crystal  symmetry  case  functional  remark  result  expt.
La$_3$TaS$_7$  Cmcm  ε$_{biax}$ = +1% in the (001) plane  PET-OMAD-S+D3(BJ) (machine-learned potential)  -  volume 22 Å³ per atom  -
Sr$_2$AgCuS$_2$F$_2$  P$\bar{4}$m2  -  GW (G0W0@PBE)  -  onset of strong absorption (10 per μm) 3.865 eV; reflectance at 589 nm 16.49 %; refractive index at 589 nm 2.368; extinction coefficient at 589 nm 0.010; refractive index at 193 nm 2.107; extinction coefficient at 193 nm 1.466  -
CBr$_2$Se$_4$  Pna2$_1$  uniaxial strain ε = +0.75% along [010]  r²SCAN+rVV10  -  computed smallest direct gap 1.967 eV  -
CuInSn  I$\bar{4}$m2  -  PBEsol  -  density of states within about 0.4 eV of the Fermi level 0.342 states/eV per atom; energy relative to the P42/mmc order -4.257 meV/atom  -
CF$_4$  Cmc2$_1$  external pressure of 1 GPa  PBEsol+D3  -  volume 11 Å³ per atom  CF4 (C2/c) at ambient pressure: volume = 13.28 Å³/atom (diffraction)
BaSrAgSb  F$\bar{4}$3m  -  r2SCAN  -  volume 34 Å³ per atom  -
Cr$_4$Fe$_2$AlGa  Pmmn  ε$_{biax}$ = -2% in the (010) plane  r2SCAN  -  longest distance from Ga to its first shell of neighbours 2.800 Å; strain normal to the (010) plane 1.331 %  -
Zr$_2$TiPd$_2$Ni$_2$As$_4$  Pm  ε$_{biax}$ = +1.5% in the (001) plane  r2SCAN  -  energy relative to the unstrained cell 5.043 meV/atom; mean in-plane stress, positive in tension 3.269 GPa  -
Ti$_2$Ru$_5$  R$\bar{3}$m  -  r2SCAN  -  computed band gap 0.0 eV  -
α-ThSi2-type LaSi$_2$  -  -  v2-sregTM  -  density of states within about 0.2 eV of the Fermi level 0.500 states/eV per atom  -
ScAgNiGa  P$\bar{6}$m2  -  PET-OMat-S (machine-learned potential)  without LO-TO splitting  highest zone-center phonon 251 cm⁻¹  -
BiAlPt₂ZrHf  No. 82  -1% uniaxial strain along [001]  r2SCAN  -  volume 21 Å³ per atom  -
Hf3ZrO8  Pm  -  SevenNet-0+D3(BJ) (machine-learned potential)  -  volume 10 Å³ per atom  -
H$_8$TiN$_2$F$_6$  P$\bar{3}$m1  -  rev-vdW-DF2  -  formation energy -1.7 eV per atom  -
Zr4V5  I4/mmm  no spin  PBEsol  -  lattice constant a 9.865 Å; lattice constant c 3.120 Å; density 6.776 g/cm³; mean distance to the nearest neighbour 2.647 Å  -
1T-TaSe$_2$  P$\bar{3}$m1  -  HSE06  -  density of states within about 0.2 eV of the Fermi level 0.413 states/eV per atom; mean Fermi velocity 6.581 10⁵ m/s  -
SnV$_2$Te$_4$  C2/m  -  BEEF-vdW  -  density of states within about 0.2 eV of the Fermi level 0.551 states/eV per atom  -
In$_5$P$_4$Sb  I$\bar{4}$m2  uniaxial strain ε = +1.5% along [001]  PBE0  -  computed band gap 1.2 eV  -
CsAgZnSe2  Cmme  -  MACE-MPA-0 (machine-learned potential)  without LO-TO splitting  highest zone-center phonon 233 cm⁻¹  -
AgSbS$_2$  Pnma  +1% equibiaxial strain in (010), other strain components zero  HSE06  -  computed smallest direct gap 1.944 eV; hole mass (harmonic mean over directions) 1.381 m_e; energy relative to the unstrained cell 0.877 meV/atom; mean in-plane stress, positive in tension 0.675 GPa  unstrained AgSbS2 (miargyrite, monoclinic, Cc): band gap = 1.72 eV (powder, diffuse reflectance spectroscopy)
LaRu$_3$Ni$_2$  P6/mmm  -  LAK  -  density of states within about 0.2 eV of the Fermi level 1.107 states/eV per atom  -
InAg6Al  P4/mmm  -  GAM  -  volume 19 Å³ per atom  -
Pd4Cu3Ga  I4/mmm  -  PET-MAD-S 1.6 (machine-learned potential)  -  volume 13 Å³ per atom  -
PdS5  C2/m  -  r2SCAN  doubtful: it relaxed to a cell whose proportions differ from the given one's by over 8%; without LO-TO splitting  highest zone-center phonon 474 cm⁻¹  -